Simulation summary

| Compound | Space group | System | measured | Functional | Remark | Result |
|---|---|---|---|---|---|---|
| tetragonal Ca$_{4}$GaP | P4/mmm, No. 123 | - | - | r²SCAN | - | E$_{form}$ -0.73 eV atom⁻¹ |
| cubic HfRuIrAl | F-43m, No. 216 | uniaxially strained by +2% along [111] | - | GGA-PBEsol | - | volume 15.2 Å³ per atom |
| orthorhombic InGa$_{2}$N$_{2}$As | Imm2, No. 44 | (001) plane strained biaxially by -0.75% | - | r²SCAN | - | longest As–neighbour distance in the first coordination sphere 2.556 Å; strain perpendicular to the (001) plane 0.974 % |
| tetragonal SnO$_{2}$ | I-4, No. 82 | - | SnO2 (P42/mnm): volume = 11.92 Å³/atom (diffraction) | vdW-DF2 | - | volume 25.1 Å³ per atom |
| Ni2As2O7 | C2/m | at 15 GPa | - | r²SCAN | - | computed energy band gap 2.39 eV |
| trigonal Ga$_{9}$NAs$_{8}$ | P31m, No. 157 | (10-10) plane strained biaxially by +2.4% | - | PET-MAD-S 1.6+D3(BJ) (machine-learned potential) | - | lowest ω$_{opt}$(Γ) (< 0 if imaginary) 60.19 cm⁻¹ |
| Sr4SbPBr2 | No. 119 | at 4 gigapascals | - | r²SCAN | without LO-TO splitting | highest phonon wavenumber at q = 0 (without LO–TO splitting) 272 cm⁻¹ |
| cubic MnZn$_{3}$O$_{4}$ | P-43m, No. 215 | - | - | r²SCAN | - | mass density 5.390 g/cm^3; mean distance to the closest neighbouring atom 1.983 Å; unit cell dimension a 4.596 Å; average distance d$_{avg}$ from Zn to the 4 nearest atoms 1.976 Å; average distance d$_{avg}$ from Mn to the 4 nearest atoms 2.034 Å |
| tetragonal Hf$_{2}$Ge | I4/mcm, No. 140 | - | - | HSE | without LO-TO splitting | highest phonon wavenumber at q = 0 (without LO–TO splitting) 253 cm⁻¹ |
| orthorhombic PbO | Imm2, No. 44 | (001) plane strained biaxially by +1.6% | unstrained PbO (P4/nmm): smallest direct gap = 2.84 eV (300 K, optical absorption) | TASK | - | computed minimum direct energy gap 2.679 eV |
| Rh2AgZn3 | P4/mmm | - | - | DFT-LDA | - | volume 13.3 Å³ per atom |
| orthorhombic perovskite KNbO$_{3}$ | - | - | refractive index = 2.33 (at 633 nm) | HSE06+BSE | - | binding energy of the lowest Q = 0 exciton 0.417 eV; E$_{opt}$ (first bright exciton) 3.915 eV; index of refraction at 589 nm (excitons included) 2.355 |